We ran r²SCAN on ScNb<sub>2</sub>B<sub>6</sub> (P6/mmm) and found that its electron-phonon resistivity at 300 K is 7.9 μΩ-cm.
When Ba<sub>4</sub>Tl<sub>3</sub>InAs<sub>4</sub> (Cm) is calculated with GGA-PBEsol (remark: doubtful), the conduction-band effective mass is 0.71 m_0.
We ran MACE-MPA-0 (machine-learned potential) on Mg<sub>3</sub>Y<sub>6</sub>Cu<sub>2</sub>Ni (Cmmm) and found that its atomic volume is 24.1 Å3/atom.
When TaWNi (Ima2) is calculated with MS-PBEl, the atomic volume is 14.6 Å3/atom.
When K<sub>2</sub>CaI<sub>2</sub>Br<sub>2</sub> (Cm) is calculated with GGA-PBEsol, the bulk elastic modulus is 14 GPa.
We ran r²SCAN on K6B2Sb3As (P1) and found that its heat of formation is -0.37 eV atom⁻¹.
We ran GGA-PBEsol on FrAgF<sub>5</sub> (C2/m) (+1% biaxial strain parallel to (010)) and found that its density of electronic states g(E) within roughly 0.2 eV on either side of the Fermi level is 0.073 states/eV per atom, its energy relative to the unstrained structure is 0.391 meV atom⁻¹ and its mean in-plane stress (negative in compression) is 0.327 GPa.
We ran LDA (VWN) on IrAg<sub>7</sub> (Fm-3m) and found that its density of electronic states g(E) within roughly 0.2 eV on either side of the Fermi level is 0.419 states/eV per atom.
When MgZnPb2As4 (I-4) (-1.2% uniaxial strain along [100]) is calculated with PET-OMat-S (machine-learned potential), the atomic volume is 28.9 Å3/atom.
We ran vdW-DF3-opt2 on Sn<sub>3</sub>GeTe<sub>4</sub> (P3m1) and found that its heat of formation is -0.14 eV atom⁻¹.
When CaTlInCl<sub>4</sub> (Cm) is calculated with PET-OMAD-S (machine-learned potential), the Debye temperature from elastic constants is 145.3 K.
We ran HSE on Ti2MoC (C2/m) (remark: without LO-TO splitting) and found that its highest optical phonon frequency at Γ is 657 1/cm.
We ran GGA-PBEsol on Ag7Si (Fm-3m) and found that its atomic volume is 16.4 Å3/atom.
We ran HSE on Sc<sub>2</sub>InAl<sub>3</sub>N<sub>6</sub> (P3m1) and found that its calculated minimum direct energy gap is 3.250 eV.
We ran r²SCAN on vanadium(IV) selenide (Pbca) (lattice parameters set to HfSe<sub>2</sub> values) (remark: without LO-TO splitting) and found that its highest optical phonon frequency at Γ is 250 1/cm.
We ran r2SCAN+SOC on Ti2CN (Pnnm) and found that its density of electronic states g(E) within roughly 0.2 eV on either side of the Fermi level is 0.393 states/eV per atom.
We ran GGA-PBEsol on MgZnO2 (Cmmm) (at 1.5 GPa) (remark: without LO-TO splitting) and found that its highest optical phonon frequency at Γ is 604 1/cm.
We ran optB88-vdW on MnFePt (Imm2) (remark: not the ground state) and found that its magnetization M is 1.90 Bohr magnetons per atom.
We ran r²SCAN on Ti<sub>3</sub>LiAl<sub>2</sub> (Cmmm) (lattice parameters set to Ti<sub>3</sub>ZnAl<sub>2</sub> values) and found that its average nearest-neighbor distance ⟨d<sub>NN</sub>⟩ is 2.781 Å and its ⟨d⟩ from the Li site to its 12 NNs is 2.816 Å.
When zinc(II) chloride (I-42d) is calculated with WC (remark: doubtful: it relaxed to a cell whose proportions differ from the given one's by over 8%), the atomic volume is 26.9 Å3/atom. In the lab, ZnCl2 (P21/c) shows a volume of 25.10 Å³/atom (diffraction).
We ran GGA-PBEsol on TiMo<sub>2</sub>SiC<sub>4</sub> (P3m1) and found that its heat of formation is 0.19 eV atom⁻¹.
When ScTaB<sub>4</sub> (Immm) is calculated with GGA-PBEsol, the density of electronic states g(E) within roughly 0.2 eV on either side of the Fermi level is 0.120 states/eV per atom, the shear modulus (VRH average) is 260.0 GPa, the Young's modulus E in the Hill approximation is 587.5 GPa, the Drude plasma energy ħω_p averaged over directions is 4.380 eV, the ρ<sub>0λ</sub> averaged over transport directions is 20.25 10⁻¹⁶ Ω m² and the ν<sub>VRH</sub> is 0.130.
We ran SevenNet-0 (machine-learned potential) on Ga<sub>4</sub>PNSb<sub>2</sub> (Pmm2) (remark: doubtful: it relaxed to a cell whose proportions differ from the given one's by over 8%) and found that its min. optical phonon freq. at Γ (imag. as negative) is 32.36 1/cm.
When CsLuSeTe (R3m) is calculated with PBE0, the calculated E<sub>g</sub> is 2.73 eV.
When Ca<sub>5</sub>B<sub>3</sub>O<sub>9</sub>F (Cm) is calculated with r²SCAN, the atomic volume is 12.6 Å3/atom. Experiment gives Ca5B3O9F (Cm) a volume of 12.59 Å³/atom (diffraction).
We ran r²SCAN on B19 TiAu martensite and found that its cell length a is 4.601 Å, its b-axis lattice constant is 2.979 Å, its lattice constant c is 4.925 Å, its density is 12.05 g/cc and its average nearest-neighbor distance ⟨d<sub>NN</sub>⟩ is 2.830 Å. In the lab, it shows a = 4.622, b = 2.914, c = 4.897 Å (orthorhombic Pmma, 5 K, neutron powder diffraction, on the paper's own axes).
When CsRbHCl (R3m) (+1.6% biaxial strain parallel to (0001)) is calculated with HSE, the cell length a is 4.701 Å, the lattice constant c is 22.61 Å, the density is 2.933 g/cc, the average nearest-neighbor distance ⟨d<sub>NN</sub>⟩ is 3.236 Å, the shortest bond length from Rb to its first coordination sphere is 3.182 Å and the largest Rb–ligand distance in the first coordination shell is 3.317 Å.
When Nb<sub>2</sub>Ru (P4/mmm) is calculated with GAM, the min. optical phonon freq. at Γ (imag. as negative) is 105.7 1/cm.
We ran r²SCAN on CsNa2BN2 (I4/mmm) and found that its atomic volume is 16.6 Å3/atom.
We ran HSE12s on HfAu<sub>5</sub>Al (P4/mmm) (lattice parameters set to HfPt<sub>5</sub>Al values) and found that its calculated E<sub>g</sub> is 0.00 eV.
When Ba<sub>4</sub>Ga<sub>4</sub>Al<sub>3</sub>Si (I-42m) is calculated with vdW-DF2 (remark: doubtful: it includes the strain energy of another functional's geometry), the enthalpy of mixing ΔH<sub>mix</sub> from the P4/nmm end members BaGaAl and BaGaSi is 15.94 meV atom⁻¹.
We ran MACE-MPA-0 (machine-learned potential) on CdMgSSe (R3m) and found that its min. optical phonon freq. at Γ (imag. as negative) is 28.87 1/cm.